Computed values

Ca2CoZnO2Se2 in P3m1 was studied in HSE (remark: not the ground state), where its calculated bandgap equals 2.4 eV.
Within r²SCAN+D3(BJ), monoclinic cadmium metastannate (CdSnO₃) in P2₁/m is found to have a calculated bandgap of 1.4 eV. In the lab, CdSnO3 (Pnma) shows a band gap of 3.0 eV (powder).
Within HSE, β-Ge3N4 in P63/m is found to have a calculated bandgap of 3.8 eV.
SrRuIrAs2 in I-4m2 was studied in HSE, where its calculated bandgap equals 0.0 eV.
Within SG4, rhombohedral PdPbF₆ in R3̄ is found to have a calculated bandgap of 1.6 eV.
Within rev-vdW-DF2, tetragonal mercury(I) iodide (HgI) in I4/mmm (remark: doubtful: two programs disagree under rev-vdW-DF2) is found to have a calculated bandgap of 1.1 eV. Measurements on it find a band gap of 2.37 eV (at 300 K, by optical absorption, on a single crystal).
Within HISS+SOC, hexagonal ordered Mg₀.₅Zn₁.₅Ag in P6/mmm is found to have a calculated bandgap of 0.0 eV.
tetragonal ScTiO in P4/nmm was studied in GGA-PBEsol, where its calculated bandgap equals 0.0 eV.
Within r²SCAN, tetragonal CsMgH₂F in P4/mmm is found to have a calculated bandgap of 2.9 eV.
Within HSE, fluorite-type platinum dialuminide ([001]–[110] shear strain: +1.12%) is found to have a calculated bandgap of 0.0 eV. When unstrained PtAl2 (Fm-3m) is measured, the band gap is 0 eV (a metal, no gap).
CrF6 in R-3 (at 4 GPa) was studied in LDA, where its calculated bandgap equals 1.8 eV.
triclinic ZnAgGaSe₂S in P1 was studied in HSE, where its calculated bandgap equals 1.4 eV.